Calculated properties

Within SCAN0, BaLaCuS2Se (Cmcm) is found to have a theoretical smallest direct gap of 3.238 eV.
ZrSnTe4 (Cmc2_1) (uniaxial [010] strain of +0.75%) was studied in r²SCAN+D3(BJ), where its theoretical smallest direct gap equals 0.434 eV.
Measurements on ZnS (zinc blende, F-43m) find a formation enthalpy of -203 kJ/mol, or -1.05 eV/atom (298 K). Within DFT (PBEsol), wurtzite ZnS (P6_3mc) is found to have a formation energy of -0.83 eV per atom.
As measured, Ru (P63/mmc) has a volume of 13.57 Å³/atom (diffraction). Within DFT (LDA), Ru (Pm-3n) is found to have a volume of 13.5 Å³ per atom.
Within PET-MAD-S 1.6 (machine-learned potential), NbRuAl (Amm2) is found to have a bulk modulus of 183 GPa.
Within rMS-RPBEl, VSi (P2_13) is found to have a density of states within about 0.2 eV of the Fermi level of 0.470 states/eV per atom.
Within DFT (r2SCAN), AgHgSI (Pmma) (under biaxial strain of +2.4% in the (001) plane, other dimensions fixed) (remark: doubtful) is found to have a hole mass (harmonic mean over directions) of 1.545 m_e.
Ga (R-3m) (under biaxial strain of -2.25% in the (0001) plane, other dimensions fixed) was studied in DFT (r2SCAN), where its density of states within about 0.4 eV of the Fermi level equals 0.192 states/eV per atom and its mean in-plane stress, positive in tension equals -3.277 GPa.